DFT results

BiYO4 [#13]
functional: MACE-MPA-0 (machine-learned potential)
atomic volume: 13.9 Å³ per atom

Ca3YLu2Co6 [Cmmm]
functional: HSE12
atomic volume: 18.1 Å³ per atom

Ca2Y2AgAuTe6 [Amm2]
functional: DFT (PBEsol)
atomic volume: 28.1 Å³ per atom

Cu3AuPd2 [#123]
functional: EAM (force field)
atomic volume: 13.9 Å³ per atom

LiVOsSi [F-43m]
functional: MS-PBEl
atomic volume: 12.5 Å³ per atom

CdAg2SiS3Te [#8]
functional: DFT (r2SCAN)
atomic volume: 24.2 Å³ per atom

Zn3CdTe4 [#115]
functional: HSE12+SOC
atomic volume: 30.4 Å³ per atom

CuIrSc2 [#225], (110) in-plane biaxial strain of +1.6%
functional: MACE-MPA-0 (machine-learned potential)
atomic volume: 17.3 Å³ per atom

V2WNbGe2 [#99]
functional: SCAN
atomic volume: 14.7 Å³ per atom

InMgCa [#129]
functional: MS-PBEl
atomic volume: 28.8 Å³ per atom

CsCl-type LiAu [Pm-3m], 1 + 1 superlattice
functional: AM05
atomic volume: 14.4 Å³ per atom

ZnCd2S3 [#36]
functional: Stillinger-Weber (force field)
atomic volume: 23.0 Å³ per atom

In3Ga3As4P2 [P3m1]
functional: DFT (r2SCAN)
atomic volume: 24.7 Å³ per atom

PbGaIO6 [#149], (0001) in-plane biaxial strain of +1%
functional: SCAN
atomic volume: 14.0 Å³ per atom

CoFe2 [#164], (0001) in-plane biaxial strain of -3%
functional: PET-OMat-S (machine-learned potential)
atomic volume: 11.0 Å³ per atom

chalcopyrite AlAgTe2
functional: DFT (LDA)
atomic volume: 28.8 Å³ per atom
lab value: volume = 29.31 Å³/atom (diffraction)